optPBE-vdW gives HgZnS2 [Pmn21] a volume of 24 Å³/atom.
HSE06 predicts that FeB-type TiSi [Pnma] (+1.6% biaxial strain in the (100) plane) has a volume of 15 Å³/atom.
PET-OMAD-S (machine-learned potential) gives InSnSb [#186] (-1.2% strain applied along the [0001] axis) a volume of 29 Å³/atom.
LDA predicts that Al2Ga3N3O3 [#25] has a volume of 12 Å³/atom.
HSE06 gives In3AlP2As2 [#8] a volume of 26 Å³/atom.
BEEF-vdW predicts that Ba2Cd2Cu4ZnHg [C222] has a volume of 24 Å³/atom.
vdW-DF predicts that Au2CuAl3 [P-3m1] has a volume of 17 Å³/atom.
SevenNet-0 (machine-learned potential) gives W2GaC [#160] a volume of 13 Å³/atom.
r²SCAN+rVV10 predicts that TiNiSi4 [#166] has a volume of 15 Å³/atom.
PBEsol gives KScZr2O6 [#44] a volume of 13 Å³/atom.
PET-MAD-S 1.6 (machine-learned potential) predicts that MgCd2HgSe4 [I-42m] (+1.2% biaxial strain in the (001) plane) has a volume of 29 Å³/atom.
r2SCAN predicts that PdSn2 [I4/mcm] has a volume of 21 Å³/atom. In the lab, PdSn2 (I41/acd) shows a volume of 21.37 Å³/atom (diffraction).
r2SCAN predicts that Cd5HgSe6 [#156] has a volume of 29 Å³/atom.
PET-MAD-S 1.6 (machine-learned potential) predicts that BaCaLi2P2 [#164] has a volume of 22 Å³/atom.
HSE06 gives ZrCu4Ga [#216] a volume of 14 Å³/atom.
r2SCAN predicts that Ti2CuAl8 [#123] has a volume of 16 Å³/atom.